Simulation summary

optB86b-vdW predicts that Ni$_3$Sn$_4$ [C2/m, #12] has an energy of formation of -0.24 eV per atom. Experiment gives Ni3Sn4 (C2/m) a formation enthalpy of -168 kJ/mol.